Computed values

crystal, symmetry, theory, remark, result, measured
Li3ReO4, Imm2, TASK, doubtful, electron band mass 2.26 m0, -
AlB4N5, Imm2, BEEF-vdW, doubtful, electron band mass 0.42 m0, -
Pb6SSeTe4, Cm, PET-MAD-S 1.6 (machine-learned potential), -, V/N 33 Å³/atom, -
TaCo3, R-3m, EAM (force field), -, V/N 12 Å³/atom, volume 12.21 Å³/atom (diffraction)
ordered CdS0.6Te0.4, Imm2, Stillinger-Weber (force field), -, bulk modulus B 52 GPa, -
Sn2CdBi2, I4/mmm, PET-OMat-S (machine-learned potential), -, V/N 31 Å³/atom, -
MgCoO2, Pmmm, DFT (PBEsol), -, a 2.892 angstrom; unit-cell edge length b 2.988 angstrom; c lattice constant 4.216 angstrom; ρ 5.253 g cm⁻³; average nearest-neighbor distance 2.079 angstrom, -
La3Al15Ge5O37, Cc, r2SCAN+D3(BJ), doubtful: the cell isn't fully relaxed, electron band mass 0.51 m0, -